DFT results

Compound; Space group; System; Theory; V/N [Å3/atom]; observed
MgCrO₄; Cmcm, #63; -; PET-OMat-S (machine-learned potential); 12.7; volume 11.78 Å³/atom (diffraction)
LiBiO3; R-3c; -; MACE-MPA-0+D3(BJ) (machine-learned potential); 12.2; -
TiRuO₄; P4̄2₁m, #113; biaxially strained by +1% in the (100) plane; PBEsol; 10.4; -
ordered MgTe₀.₂₅Se₀.₇₅; R3m, #160; -; MACE-MPA-0 (machine-learned potential); 28.8; -
TaVS₅; P2/m, #10; -; PBEsol; 19.6; -
Zr₂TiVSi₄; Pmm2, #25; under 12 GPa; PBEsol; 14.7; -
lonsdaleite Ge; -; -; optB86b-vdW; 23.9; Ge (Fd-3m): volume 22.64 Å³/atom (298 K, diffraction)
RbBe₂BO₃F₂; R32, #155; ε_[0001] = -1%, uniaxial; PET-OMAD-S (machine-learned potential); 12.5; unstrained RbBe2BO3F2 (R32): volume 12.53 Å³/atom (293 K, diffraction)
SnSrTi₂O₆; Fm3̄m, #225; -; MACE-MPA-0 (machine-learned potential); 12.3; -
Tl₃CeF₆; Fm3̄m, #225; under 0.5 GPa; SevenNet-l3i5 (machine-learned potential); 23.4; -
HfZrNi6; P-6m2; -1% biaxial strain in the (10-10) plane; PBEsol; 12.4; -
ZrTaSiGe; Pmm2, #25; -; PET-OMAD-S (machine-learned potential); 17.1; -
ordered In₀.₂₅Ga₀.₇₅Sb₀.₇₅As₀.₂₅; P3m1, #156; -; PET-OMat-S (machine-learned potential); 30.1; -
ordered TiSe₀.₅S₀.₅; Imm2, #44; -; PET-MAD-S 1.6 (machine-learned potential); 16.0; -
TiTaRu₂; P4/mmm, #123; ε_[001] = +2%, uniaxial; PET-OMat-S (machine-learned potential); 15.3; -
Sr₂SnTiO₆; I4/m, #87; -; PBEsol; 12.5; -